Computed values

| formula | space group | system | functional | remark | result | observed |
|---|---|---|---|---|---|---|
| Pd7Al | I4/mmm, #139 | +0.8% biaxial strain in the (001) plane | r²SCAN | - | V/N 14.8 A^3/atom | - |
| CaIrRhO6 | P-31m, #162 | - | PBEsol | - | V/N 12.6 A^3/atom | - |
| TaV2Ni6Cd3 | Cmmm, #65 | - | BEEF-vdW | - | DOS near EF (about ±0.4 eV) 0.913 states/eV per atom | - |
| CaTlO3 | Pm-3m | - | MACE-MPA-0 (machine-learned potential) | without LO-TO splitting | highest phonon wavenumber at q = 0 (without LO–TO splitting) 632 cm-1 | - |
| CrIr5As | P4/mmm | - | PET-OMat-S (machine-learned potential) | - | elastic constant C44 132.5 GPa; Poisson's ratio (Hill) 0.277; speed of sound (longitudinal, polycrystalline) 4.846 km s⁻¹; polycrystalline transverse sound velocity 2.690 km s⁻¹; Debye temperature derived from elastic moduli 361.4 K | - |
| SrLa2Ni3Ag3 | P-62m, #189 | - | PBEsol | - | DOS near EF (about ±0.2 eV) 0.497 states/eV per atom | - |
| rutile GeO2 | P42/mnm, #136 | +1% uniaxial strain along [100], other dimensions held | PBE0@PBE | - | calculated band gap 4.07 eV | unstrained GeO2 (rutile, P42/mnm): band gap = 4.68 eV |
| TaRu | P4/mmm, #123 | +1% biaxial strain in the (100) plane | MACE-MPA-0 (machine-learned potential) | - | V/N 16.2 A^3/atom | unstrained TaRu (P4/mmm): volume = 15.96 Å³/atom (diffraction) |
| VSe3 | Cmcm | at 1 GPa | LDA | - | DOS near EF (about ±0.2 eV) 0.419 states/eV per atom | - |
| In4NP2As | P3m1, #156 | - | MS2 | doubtful: it includes the strain energy of another functional's geometry | E_form -0.01 eV/atom | - |
| TaCo2Al5 | I4/mmm, #139 | at 1.5 GPa | r²SCAN | - | DOS near EF (about ±0.2 eV) 0.158 states/eV per atom | - |
| SiGe | P-4m2 | +0.5% biaxial strain in the (100) plane | PBEsol | - | photon energy at which the absorption coefficient reaches 10 μm⁻¹ 1.814 eV; optical reflectance for 589 nm light 47.95 %; n(589 nm) 5.186; absorption index k at 589 nm 1.260; n(193 nm) 0.717; absorption index k at 193 nm 2.575 | - |
| TiCo2NiSi5 | P3m1, #156 | - | SCAN | - | calculated band gap 0.00 eV | - |
| TiW2O8 | P-3m1, #164 | - | r2SCAN+rVV10 | doubtful: it includes the strain energy of another functional's geometry | E_form -2.52 eV/atom | - |
| CrIr2Sn | Fm-3m, #225 | - | PBEsol | - | V/N 15.3 A^3/atom | - |
| ZnInGaSnN4 | Amm2 | Cm order with 50% unlike pairs | PBEsol | - | energy relative to the ordered Pm structure 17.03 meV per atom | - |
| antifluorite Mg2Ge | Fm-3m, #225 | - | PET-OMat-S (machine-learned potential) | without LO-TO splitting | highest phonon wavenumber at q = 0 (without LO–TO splitting) 249 cm-1 | - |
| Ga4C3 | R-3m, #166 | - | vdW-DF-C09 | doubtful: it includes the strain energy of another functional's geometry | E_form 0.53 eV/atom | - |
| Ga7P2Bi2Sb3 | R3m, #160 | at 2 GPa | r²SCAN | - | relative change in volume ΔV/V0 -3.286 % | - |
| PbAl2S4 | I422, #97 | - | PBEsol | - | V/N 22.4 A^3/atom | - |
| BaCu2O3 | Cmmm, #65 | - | PBEsol+DMFT | - | long-time d-shell moment in the paramagnet (maximum over sites) 0.785 Bohr magnetons; largest instantaneous d-electron local moment 0.918 Bohr magnetons | - |
| Sn2HfO4 | P42/mbc | - | MACE-MPA-0 (machine-learned potential) | - | lowest zone-center optical phonon frequency (negative if imaginary) 49.24 cm-1 | - |
| AuTlI4 | C2/m, #12 | - | r2SCAN+rVV10 | - | E_form -0.54 eV/atom | - |
| Hf4TiV | Amm2, #38 | - | PET-OMat-S (machine-learned potential) | - | lowest zone-center optical phonon frequency (negative if imaginary) -40.64 cm-1 | - |